{"formula": "PdZn", "sg": "C2/m", "xc": "HSE06 hybrid DFT", "calculated bandgap energy [eV]": 0.0}
{"formula": "tetragonal NbPt2", "sg": "No. 139", "xc": "PET-OMAD-S (machine-learned potential)", "mean atomic volume [A^3/atom]": 16, "observed": "NbPt2 (Immm): volume = 15.60 Å³/atom (diffraction)"}
{"formula": "monoclinic Mg2Cd3Se2S3", "sg": "No. 8", "xc": "PET-OMat-S (machine-learned potential)", "mean atomic volume [A^3/atom]": 26}
{"formula": "orthorhombic Mo2SiGe", "sg": "No. 47", "xc": "HSE06 hybrid DFT", "S-wave velocity of the polycrystalline material [km/s]": 2.706, "θD from elastic constants [K]": 370.0}
{"formula": "beta-GaS", "sg": "No. 194", "case": "strained +2.25% in shear between [1-100] and [11-20]", "xc": "HSE06+D3", "remark": "without LO-TO splitting", "ω_max(Γ) [cm^-1]": 368, "observed": "unstrained GaS (β, P63/mmc): highest zone-centre phonon = 359.9 cm⁻¹ (298 K, A1g mode, Raman)"}
{"formula": "cubic NiSn2", "sg": "No. 225", "xc": "DFT-LDA", "elastic stiffness coefficient c44 [GPa]": 31.87, "νH": 0.340, "longitudinal sound velocity vl (polycrystalline) [km/s]": 4.368, "S-wave velocity of the polycrystalline material [km/s]": 2.149, "θD from elastic constants [K]": 267.0}
{"formula": "tetragonal LaRh2B2O", "sg": "No. 139", "case": "strained +1.5% in shear between [110] and [001]", "xc": "GGA-PBEsol", "DOS within ~0.2 eV of EF [states/eV per atom]": 0.358, "energy difference ΔE with respect to the unstrained lattice [meV/atom]": 0.817, "shearing stress [GPa]": 1.399}
{"formula": "Mg3Te2S", "sg": "Cc", "xc": "r2SCAN meta-GGA", "mean high-frequency relative permittivity": 4.699, "n∞ (orientational average)": 2.168}
{"formula": "tetragonal MoCo4Rh2Ga", "sg": "No. 123", "xc": "SevenNet-l3i5 (machine-learned potential)", "compression modulus [GPa]": 154}
{"formula": "MgZr3C", "sg": "Pm-3m", "xc": "GGA-PBEsol", "DOS within ~0.2 eV of EF [states/eV per atom]": 0.551, "isotropic shear modulus μ (Hill approximation) [GPa]": 85.48, "E_VRH [GPa]": 209.3, "elastic stiffness coefficient c11 [GPa]": 269.7, "elastic stiffness coefficient c12 [GPa]": 55.12, "elastic stiffness coefficient c44 [GPa]": 73.39}
{"formula": "cubic TiNbVW", "sg": "No. 216", "case": "ε_biax = +1.5% in the (001) plane, all other strains zero", "xc": "optB88-vdW", "calculated bandgap energy [eV]": 0.0}
{"formula": "orthorhombic SnO", "sg": "No. 31", "case": "+1% biaxial strain parallel to (001)", "xc": "DFT-LDA", "remark": "doubtful: it relaxed to a cell whose proportions differ from the given one's by over 8%", "lowest zone-center optical phonon frequency (negative if imaginary) [cm^-1]": 98.84}
{"formula": "trigonal MgZn2N2", "sg": "No. 164", "xc": "PBEsol+D3", "calculated direct band gap [eV]": 0.549}
{"formula": "tetragonal MoCu2Ni", "sg": "No. 123", "xc": "r2SCAN meta-GGA", "remark": "doubtful: a missing or small moment may come from starting with too little spin, or none", "mean atomic volume [A^3/atom]": 13}
{"formula": "AlN", "sg": "F-43m", "case": "+1% biaxial strain in the (001) plane", "xc": "r2SCAN meta-GGA", "mean atomic volume [A^3/atom]": 11, "observed": "unstrained AlN (P63mc): volume = 10.43 Å³/atom (diffraction)"}
{"formula": "monoclinic HfNbSe4", "sg": "No. 10", "xc": "HSE06+D3(BJ)", "lowest zone-center optical phonon frequency (negative if imaginary) [cm^-1]": 91.08}